Simulation summary

gallium tin telluride Ga2SnTe (I-42d, no. 122), start: r²SCAN by G0W0@r2SCAN => minimum direct G0W0 band gap (r2SCAN starting point) 0.52 eV, energy difference between the lowest direct and fundamental quasiparticle gaps (G₀W₀, r²SCAN starting point) 0.00 eV
FeBi2 intermetallic (I4/mcm, no. 140) by r²SCAN => calculated density 11.04 g/cc, energy above the lowest-energy combination of other phases 361 meV per atom, crystal binding energy relative to isolated atoms 2.71 eV atom⁻¹, D(E_F) 0.66 per eV per atom
Al3O12Sc2Y3 garnet by r2SCAN+rVV10 => modulus of rigidity 93 GPa, E 236 GPa
actinium zinc oxide Ac2ZnO2 (I4/mmm, no. 139) by r²SCAN => formation energy from the elements -2.43 eV atom⁻¹
Ti5Ni3 (Cmcm) by r²SCAN (remark: the magnetic order is undecided) => magnetization M 0.00 μB/atom
scandium iron silicide ScFe3Si2 (Pmmn, no. 59) by r²SCAN => V/N 13.5 Å^3/atom
F5Li2Sb (Cm, no. 8) by optB86b-vdW => formation energy from the elements -2.73 eV atom⁻¹
MgAl2GeN4 (Pmn21), (010) surface by r²SCAN => IP 4.91 eV
Hf3TaRu4 intermetallic (P4/mmm, no. 123), (001) face by r²SCAN => surface formation energy 2.69 J m⁻²
GaPSZn (R3m, no. 160) by r2SCANh => V/N 19.9 Å^3/atom
S2Sc4Se (R-3m, no. 166) by r²SCAN => formation energy from the elements -1.73 eV atom⁻¹
Bi6O8S (R-3, no. 148) by r²SCAN => calculated density 8.37 g/cc, energy above the lowest-energy combination of other phases 26 meV per atom, crystal binding energy relative to isolated atoms 3.80 eV atom⁻¹
magnesium zinc telluride MgZn3Te4 (I-42m, no. 121) by r²SCAN => r2SCAN electron-phonon coupling constant λ at a doping of 0.1 holes per atom 0.32, ω_log (r2SCAN, 0.1 holes/atom) 8.9 meV, anisotropic T_c at a doping of 0.1 holes per atom (r2SCAN) 0.0 K, SC transition temperature (r2SCAN, hole-doped, 0.1 h⁺/atom) 0.0 K
Ca4PtO6 (R-3c) by HSE => calculated minimum direct energy gap 4.20 eV
β-Ga2Se3 by optB86b-vdW => V/N 25.0 Å^3/atom; vs expt.: volume = 24.56 Å³/atom (diffraction)
rock-salt PbTe by r2SCAN+rVV10 => lattice contribution to the thermal conductivity at 300 K, maximized over direction (Boltzmann equation, r2SCAN functional) 1.86 W/(m K)
yttrium tungsten oxide Y2W2O7 (C2/m, no. 12) by r2SCAN+U => calculated minimum direct energy gap 1.50 eV
GeO8Ti3 (Cmmm, no. 65), gap: HSE06, wavelength: 589, thickness: 500 by r2SCAN+rVV10 with independent particles and HSE06's gap => polarization anisotropy of the absorption onset 0.41 eV, α(589 nm) 0.00 per μm, photovoltaic efficiency limit for an absorber thickness of 500 nm 0.6 %, independent-particle electronic dielectric constant 5.45, Abbe number (ν_d) 18.6
Mg2S4SeZn3 (Cmc21, no. 36) by r²SCAN => V/N 21.4 Å^3/atom
WC-type BOs by Ziman's formula (on r2SCAN's electron-phonon coupling, with PBEsol's spin-orbit correction) => r2SCAN phonon-limited temperature coefficient of resistivity α at 300 K with any correction for spin-orbit coupling 0.419 % per K
Mn6AlSi (C2/m) by r²SCAN => modulus of rigidity 66 GPa, E 161 GPa
yttrium zirconium silicide Y4ZrSi3 (P-31m, no. 162), (2-1-12) face by r²SCAN => surface formation energy 1.32 J m⁻²
gallium aluminum oxide GaAlO2 (R-3m, no. 166) by r²SCAN => bulk modulus B 177 GPa
Se6SiSn4 (Cc, no. 9) by HSE => calculated minimum direct energy gap 1.72 eV
lutetium bismuth sulfide LuBiS3 (R3c, no. 161) by r²SCAN => formation energy from the elements -1.35 eV atom⁻¹
As4CdIn4Se (R3m, no. 160) by r2SCAN+rVV10 => lattice contribution to the thermal conductivity at 300 K, maximized over direction (Boltzmann equation, r2SCAN functional) 10.82 W/(m K)
Cu2GeHgS3Se (Cm, no. 8), temperature: 300 by HSE => lattice thermal cond. κ_latt ∥ c (T = 300 K, HSE06, Boltzmann eq.) 1.88 W/(m K)
CuMn2(PO4)2 (P-1) by r2SCAN+U => magnetization M 0.69 μB/atom
chalcopyrite AlCuS2 by ensemble Monte Carlo (on r2SCAN's valleys corrected by HSE06) => electron drift velocity under an applied field of 100 kV/cm 1.18 10⁷ cm/s
calcium platinum germanide Ca2Pt2Ge (C2/c, no. 15) by the Boltzmann equation for a metal (r2SCAN, scaled by Ziman's formula, with PBEsol's spin-orbit correction) => phonon contribution to the resistivity at 77 K from Ziman's formula with the r2SCAN functional and any spin-orbit coupling (SOC) correction 8.96 μΩ cm
zinc indium telluride Zn5In2Te8 (I-4m2, no. 119) by r2SCAN's bands fitted to HSE06's (with spin-orbit coupling) => energy gap E_g of the band structure used, at the HSE06+SOC level 1.25 eV
calcium iron oxide CaFe2O4 (Cmcm, no. 63), (130) face by r²SCAN => IP 4.37 eV